First-principles data

- CaSnO3 [Pnma], (010) surface: r2SCAN meta-GGA surface energy σ 1.39 J/m2
- AgCdInPo3 [Cm]: r2SCAN+rVV10 ΔE_f -0.18 eV/atom
- C2F6Na2O4Sb2 [C2/c]: r2SCAN meta-GGA total magnetic moment per atom 0.00 μB per atom
- thortveitite-type In2Ge2O7 [C2/m]: HSE06 hybrid DFT calculated band gap 3.89 eV; vs observed: band gap = 4.43 eV
- Sb3Sn3Ti10 [P-62m]: DFT (PBEsol) total magnetic moment per atom 0.00 μB per atom
- ramsdellite MnO2: r2SCAN meta-GGA ΔE_f -2.00 eV/atom; vs observed: formation enthalpy = -520.1 kJ/mol (orthorhombic, 298 K)
- S6Sb3Y [P2_1/m]: r2SCAN meta-GGA ρ_calc 4.24 g/cc, energy above the convex hull of competing phases 4 meV atom⁻¹, atomization energy per atom 3.77 eV/atom
- Ca2Sc2FeAl3 [P4/mmm], double counting: fixed, bands: r2scan, kelvin: 600: r2SCAN+DMFT at 600 K with a fixed double counting, paramagnetic paramagnetic DMFT band gap 0.0 eV, largest persistent on-site moment along one axis in the paramagnetic DMFT solution 2.26 μ_B, largest DMFT instantaneous on-site magnetic moment (z component) 2.45 μ_B
- Fe9Ge2Zn [P-3m1], double counting: fixed, bands: pbesol, kelvin: 600: PBEsol+DMFT at 600 K with a fixed double counting, paramagnetic paramagnetic DMFT band gap 0.0 eV, largest persistent on-site moment along one axis in the paramagnetic DMFT solution 2.40 μ_B, largest DMFT instantaneous on-site magnetic moment (z component) 2.65 μ_B
- wurtzite BeO [P63mc]: diffusion Monte Carlo on cohesion (with LDA's fixed nodes, against r2SCAN) DMC correction to the cohesive energy -0.18 eV/atom
- ordered CaSiAs0.5P1.5 [C2]: HSE06 hybrid DFT calculated band gap 1.93 eV
- Au4Cu3Pd (103) [P4/mmm]: r2SCAN meta-GGA work function φ 4.95 eV
- Fe3Ti5 [P4/mmm]: r2SCAN meta-GGA (remark: the magnetic order is undecided) site magnetic moment (max.) 0.64 μ_B, net magnetization 0.04 T, spin polarization ratio at the Fermi energy (absolute value) 9.2 %, energetic preference for ferromagnetism over the lowest-lying alternative ordering 1 meV per magnetic atom
- Zn2TiON2 [P21]: r2SCAN meta-GGA ΔE_f -1.27 eV/atom
- GdCo2B6 [Immm]: r2SCAN meta-GGA ρ_calc 7.10 g/cc, energy above the convex hull of competing phases 43 meV atom⁻¹, atomization energy per atom 6.07 eV/atom, electronic density of states at the Fermi level N(E_F) 0.28 per eV per atom
- SiTi2 (110) [I4/mcm]: r2SCAN meta-GGA surface energy σ 2.67 J/m2
- Ag3PS4 [I-42m]: HSE06 hybrid DFT calculated E_g^dir 2.49 eV, bandgap calculated with spin–orbit coupling (SOC) 2.13 eV, ρ_calc 4.54 g/cc, energy above the convex hull of competing phases 13 meV atom⁻¹; vs observed: Ag3PS4 (Pmn21): band gap = 2.43 eV (powder, diffuse reflectance), optical gap = 2.43 eV (at room temperature, by diffuse reflectance)
- ordered Sr0.5Ca0.5P [P-62m]: r2SCAN+rVV10 ρ_calc 3.03 g/cc, energy above the convex hull of competing phases -4 meV atom⁻¹, atomization energy per atom 4.09 eV/atom
- La3Mn4Sn4 [Immm]: r2SCAN meta-GGA K_0 66 GPa
- MnSe2Zn [R3m]: r2SCAN meta-GGA ρ_calc 4.84 g/cc, energy above the convex hull of competing phases 14 meV atom⁻¹, atomization energy per atom 3.32 eV/atom; vs observed: Zn0.5Mn0.5Se (alloy, wurtzite, P63mc): density = 4.7869 g/cm³ (X-ray density, X-ray diffraction)
- Ga2IrO6 [P4_2/mnm], double counting: following, bands: pbesol, kelvin: 600: PBEsol+DMFT at 600 K, paramagnetic paramagnetic DMFT band gap 0.0 eV, largest persistent on-site moment along one axis in the paramagnetic DMFT solution 1.00 μ_B, largest DMFT instantaneous on-site magnetic moment (z component) 1.77 μ_B
- LuNaO6Ti2 [Pmn2_1]: r2SCAN meta-GGA cell volume per atom 10.8 Å³ per atom
- H5Li2Pt2 [Imma]: r2SCANh total magnetic moment per atom 0.00 μB per atom
- In2S2Te [R3m]: HSE06 hybrid DFT calculated band gap 1.50 eV